Simulation summary

Compound; Symmetry; Functional; Remark; Result; experiment
Mg3Te2Se; Cc, monoclinic; r2SCAN+rVV10; -; computed Eg^dir 2.94 eV; -
PbSn3Mo4O16; Pm, monoclinic; r²SCAN; -; computed Eg^dir 2.70 eV; -
Sr2HfZrO6; R-3, rhombohedral; PBE0; -; "computed Eg^dir 6.33 eV; computed band gap with SOC 6.25 eV; density ρ 6.52 g/cm3"; -
MgZn2BeTe4; I-4; HSE; -; computed Eg^dir 2.84 eV; -
SmScSeS2; Pna21, orthorhombic; HSE; 4f levels left out; "computed Eg^dir 2.66 eV; computed band gap with SOC 2.54 eV"; -
ZnAl2SiN4; Pmn21, orthorhombic; HSE; -; "computed Eg^dir 5.36 eV; density ρ 4.08 g/cm3; ΔE vs. competing phases -5 meV atom⁻¹"; -
cadmium titanate (CdTiO3); Pna21, orthorhombic; HSE; -; "computed Eg^dir 3.98 eV; computed band gap with SOC 3.98 eV"; "CdTiO3 (phase not stated): band gap 2.8 eV; CdTiO3 (Pnma): band gap 2.8 eV (powder, diffuse reflectance)"
BiAuO2; Immm; r2SCANh; -; "computed Eg^dir 1.09 eV; density ρ 10.22 g/cm3"; -
Re2GaAlSi2; P4mm, tetragonal; HSE; -; "computed Eg^dir 1.42 eV; computed band gap with SOC 0.74 eV"; -
LiMgScTeO6; R3, rhombohedral; HSE; -; computed Eg^dir 5.66 eV; -
Sc2Hf3Co3Cu2Sn2Sb3; R3m, rhombohedral; HSE; -; computed Eg^dir 1.44 eV; -
RbTl3V2O7; P-3m1, trigonal; HSE; -; "computed Eg^dir 3.28 eV; computed band gap with SOC 3.05 eV"; -
Hf3ZrO8; P-1, triclinic; HSE; -; computed Eg^dir 5.61 eV; -
rhombohedral perovskite mercury titanate; R3c, rhombohedral; r²SCAN; -; computed Eg^dir 1.85 eV; -
Li2H4TeO6; P1, triclinic; HSE; -; computed Eg^dir 5.24 eV; -
PmSmMgSiO6; P21; HSE; 4f levels left out; "computed Eg^dir 6.30 eV; computed band gap with SOC 6.13 eV"; -